Computed values

Experiment gives CdS (F-43m) a highest zone-centre phonon of 246 cm⁻¹ (film, 4.1 nm, 100 K, in situ resonant Raman).
Q: What does DFT (PBE) give for hawleyite (CdS) (remark: without LO-TO splitting)?
A: The top optical phonon is 217 cm⁻¹.

Q: What does WC give for Ti3VCN3 [Amm2, #38]?
A: The density of states within about 0.2 eV of the Fermi level is 0.429 states/eV per atom.

Task: estimate the DFT (PBEsol) result for Ag2Ni3Sn2 [Cm, #8] (-4.5% biaxial strain in the (010) plane).
Answer: volume 16 Å³ per atom

Task: estimate the DFT (PBE) result for Sc2PbS4 [Pnma, #62] (+3% uniaxial strain along [001]).
Answer: theoretical band gap 1.7 eV

Task: estimate the PBE+D3(BJ) result for W4SeS7 [Cm, #8] (-3% biaxial strain in the (100) plane, other dimensions held).
Answer: hole mass (harmonic mean over directions) 0.778 m_e, energy relative to the unstrained cell 32.05 meV/atom and mean in-plane stress, positive in tension -10.12 GPa

Task: estimate the GW (G₀W₀@PBEsol) result for Pb2TiO4 [I4/mmm, #139].
Answer: theoretical smallest direct gap 2.889 eV

Q: What does DFT (PBE) give for Mn3Co5C2 [P4/mbm, #127]?
A: The largest spin moment on one atom is 3.390 μB.

Task: estimate the DFT (PBE) result for LaMnAl2 [P4/mmm, #123].
Answer: net moment 0.3 μB per atom

Q: What does DFT-LDA give for calcite-type GaBO3 (remark: doubtful: it includes the strain energy of another functional's geometry)?
A: The energy of formation is -2.5 eV per atom.

Task: estimate the DFT (PBEsol) result for CaAg2GeO4 [I-42m, #121] (+2.4% uniaxial strain along [100], other dimensions held).
Answer: mean distance to the nearest neighbour 1.977 Å, shortest distance from Ge to its first shell of neighbours 1.779 Å and longest distance from Ge to its first shell of neighbours 1.779 Å

Task: estimate the rigid-ion Morse (force field) result for TiSiO4 [Pmn21, #31].
Answer: volume 9 Å³ per atom

Task: estimate the DFT (PBE) result for Ga2Al2GeO8 [C2/m, #12] (+2.4% uniaxial strain along [001]).
Answer: lattice constant a 12.31 Å, lattice constant b 2.992 Å, lattice constant c 9.606 Å, density 4.567 g/cm³, mean distance to the nearest neighbour 1.829 Å and shortest distance from O to its first shell of neighbours 1.769 Å

Experiment gives unstrained Se (P3121) a volume of 26.10 Å³/atom (diffraction).
Task: estimate the PBE+D3(BJ) result for Se [P3121, #152] (+0.75% biaxial strain in the (0001) plane).
Answer: volume 24 Å³ per atom

Task: estimate the HSE06@PBE result for KLiTa2O6 [R3m, #160].
Answer: theoretical band gap 4.4 eV

Q: What does PET-OMAD-S (machine-learned potential) give for HfTi2MoSi4 [Pmmm]?
A: The volume is 15 Å³ per atom.

Q: What does WC give for NaAu4Bi2 [R-3m, #166]?
A: The theoretical band gap is 0.0 eV.

As measured, CuO (monoclinic, C2/c) has a formation enthalpy of -157.3 kJ/mol.
Task: estimate the SevenNet-0 (machine-learned potential) result for CuO [P42/mmc, #131].
Answer: energy of formation -0.6 eV per atom

Task: estimate the HSE06@PBE result for Rb2TeO3 [C2/m] (+1% biaxial strain in the (010) plane).
Answer: theoretical band gap 4.8 eV

Task: estimate the DFT (PBEsol) result for Ca2Ir2O5 [Pbam, #55].
Answer: bulk modulus 180 GPa

Task: estimate the DFT (PBEsol) result for PbMgSe2 [P3m1, #156].
Answer: theoretical smallest direct gap 1.521 eV

When Ni2In3 (P-3m1) is measured, the volume is 17.65 Å³/atom (diffraction).
Task: estimate the DFT-LDA result for Ni2In3 [P-3m1, #164].
Answer: volume 17 Å³ per atom

Q: What does DFT (PBEsol) give for chalcopyrite CuGaSe2 (at 6 GPa)?
A: The change in volume is -6.785 %.

Q: What does DFT-LDA give for PdNi [C2/m] (remark: doubtful: it includes the strain energy of another functional's geometry)?
A: The energy of formation is 0.1 eV per atom.

Task: estimate the DFT (PBE) result for SrNi3Tl3 [Pmmn, #59].
Answer: volume 21 Å³ per atom